{"formula": "MgZrRu4", "sg": "F-43m", "case": "+3% biaxial strain in the (001) plane, other dimensions held", "xc": "r²SCAN", "lowest optical phonon at the zone centre (negative if imaginary) [cm⁻¹]": -61.69}
{"formula": "ZnV2O6", "sg": "Amm2", "case": "-1% biaxial strain in the (001) plane", "xc": "r²SCAN", "volume [Å³ per atom]": 14.7, "experiment": "unstrained ZnV2O6 (C2): volume 11.07 Å³/atom (diffraction)"}